Compound, Space group, System, measured, Method, Remark, Result
BiCu2Tl, Pmmn, -, -, HSEsol, -, calculated bandgap energy 0.00 eV
hexagonal VB2, -, [0001] axis strained uniaxially by +1.5%, -, PBEsol, without LO-TO splitting, highest Γ-point phonon frequency 955 1/cm
AgCuFr2O4, Amm2, "+3% uniaxial deformation along [100], cell otherwise fixed", -, PBEsol, -, calculated min. direct gap 1.121 eV
CBiO3, R-3m, -, -, rVV10, -, calculated bandgap energy 1.57 eV
chalcopyrite GaCuTe2, -, [110] axis strained uniaxially by +3%, -, r²SCAN, without LO-TO splitting, highest Γ-point phonon frequency 204 1/cm
ordered Ba0.75Sr0.25O, Pm-3m, -, -, SCAN, -, calculated bandgap energy 2.46 eV
Zn2AgTi, Fm-3m, same cell size and shape as ZrAgZn2, -, LDA, -, lowest zone-center optical phonon frequency (negative if imaginary) 135.9 1/cm
LaNi2Ge, R-3m, -, -, HSE06, -, average electron speed at the Fermi level 5.493 10⁵ m/s
ordered ZnSe0.125Te0.875, P3m1, "-3% equibiaxial strain in (10-10), other strain components zero", -, PET-OMAD-S (machine-learned potential), -, lowest zone-center optical phonon frequency (negative if imaginary) 18.98 1/cm
Sn4HgCd3S4, Cm, -, -, PET-OMat-S (machine-learned potential), -, formation energy from the elements -0.20 eV/atom
Cd3PbSe2S2, C2, sheared by +1.5% between the [001] and [010] axes, -, B3LYP, -, calculated min. direct gap 3.054 eV
GaAl2PO7, Cm, -, -, HSE06, -, calculated bandgap energy 6.65 eV
gamma-Ge3N4, Fd-3m, [001] axis strained uniaxially by +1%, "unstrained Ge3N4 (Fd-3m): highest zone-centre phonon 854 cm⁻¹ (polycrystal, Raman)", PET-OMAD-S (machine-learned potential), without LO-TO splitting, highest Γ-point phonon frequency 814 1/cm
LuGeS, P4/nmm, -, -, HISS, -, B0 92 GPa
AgKCsSb, Ama2, -, -, PET-OMat-S+D3(BJ) (machine-learned potential), -, volume per atom 37.4 Å³/atom
PtSn2S3Se3, P3m1, [0001] axis strained uniaxially by -2.4%, -, HSE06+D3(BJ), -, volume per atom 21.1 Å³/atom